At the HSE06 level, Ca<sub>4</sub>P<sub>2</sub>Te in R-3m, No. 166 shows a calculated minimum direct band gap of 2.83 eV, a ρ of 2.91 g/cc and a decomposition energy ΔE<sub>d</sub> (compound minus competing phases) of 10 meV/atom.

According to PBE, Pa<sub>2</sub>U in P6<sub>3</sub>/mmc, No. 194 has a formation enthalpy of 0.2 eV per atom.

According to r2SCAN+U, FeOCl in Pmmn has a spin polarisation of the current along its most favourable direction of 0.0 %, a maximal altermagnetic spin-splitting energy of 0.00 eV and an avg. altermagnetic splitting ΔE<sub>avg</sub> of 0.000 eV.

According to r2SCAN+rVV10, YSiTe<sub>3</sub> in R-3, No. 148 has a ρ of 5.01 g/cc and an energy of cohesion of 4.24 eV per atom.

According to PBE, AgCuB<sub>2</sub>S<sub>4</sub> in I-4, No. 82 has a magnetic moment of 0.0 μB per atom.

According to r²SCAN, NaTaWH<sub>6</sub> in F-43m, No. 216 has a magnetic moment of 0.0 μB per atom.

At the r2SCAN+U+rVV10 level, NaMnF<sub>4</sub> in P2/c, No. 13 shows a ρ of 3.41 g/cc and a decomposition energy ΔE<sub>d</sub> (compound minus competing phases) of 15 meV/atom.

According to optB86b-vdW, ordered Se<sub>2</sub>I<sub>0.5</sub>Br<sub>0.5</sub> in P1, No. 1 has a calculated minimum direct band gap of 0.86 eV.

According to r²SCAN, K<sub>2</sub>PtIn in I-42m, No. 121 has an atomic volume of 34 A^3/atom.

In experiments on CsTaN2 (Fd-3m), the band gap is 2.2 eV (powder, diffuse reflectance). According to r2SCANh, CsTaN2 in I-42d has a calculated band-gap energy of 3.2 eV.

At the r²SCAN level, BaHg<sub>3</sub>Tl in I4mm, No. 107 shows an atomic volume of 30 A^3/atom.

According to r²SCAN, ordered Sr<sub>0.5</sub>Ca<sub>0.5</sub>Zn in Pmmn, No. 59 has a magnetic moment of 0.0 μB per atom.

According to r²SCAN, SbB3S6 in P-1 has a ρ of 2.07 g/cc, a decomposition energy ΔE<sub>d</sub> (compound minus competing phases) of 9 meV/atom and an energy of cohesion of 4.33 eV per atom.

At the HSEsol level, CsRbAgBr<sub>3</sub> in Cmcm, No. 63 shows a magnetic moment of 0.0 μB per atom.

According to r²SCAN, K<sub>2</sub>Pd<sub>3</sub>Te<sub>4</sub> in Fmmm, No. 69 has a magnetic moment of 0.0 μB per atom.

At the r2SCAN+U level, V<sub>5</sub>F<sub>12</sub> in C2, No. 5 shows a decomposition energy ΔE<sub>d</sub> (compound minus competing phases) of 25 meV/atom.

According to r2SCAN+U, Mn7O6Br2 in P-4m2 has an atomic volume of 16 A^3/atom.

At the r²SCAN level, OsP<sub>3</sub> in P-1, No. 2 shows an atomic volume of 15 A^3/atom.

At the HSE06 level, CsAgSe in I4/m, No. 87 shows a calculated minimum direct band gap of 2.52 eV, a ρ of 3.84 g/cc and a decomposition energy ΔE<sub>d</sub> (compound minus competing phases) of -35 meV/atom.

According to r2SCAN+U, K<sub>2</sub>UReO<sub>6</sub> in Fm-3m, No. 225 has an atomic volume of 14 A^3/atom.

At the PBEsol+U+V level, CrO(SO<sub>4</sub>) in P-1, No. 2 (element: Cr) shows an average linear-response Hubbard U of 7.97 eV, a mean linear-response V (metal–ligand) of 1.63 eV and a fraction of d character at the top of the valence band in PBEsol+U+V of 14 %.

At the r²SCAN level, NaOH (caustic soda) in P2<sub>1</sub>/c, No. 14 shows a calculated band-gap energy of 4.4 eV.

According to r2SCAN+D4, N<sub>2</sub>S<sub>3</sub>O<sub>5</sub> in Cm, No. 8 has a calculated minimum direct band gap of 3.00 eV.

According to PBEsol, at 300 K with vibrations, LiSrSF in P4/nmm, No. 129 has an atomic volume at 300 K with phonon contributions (PBEsol) of 17.42 A^3/atom.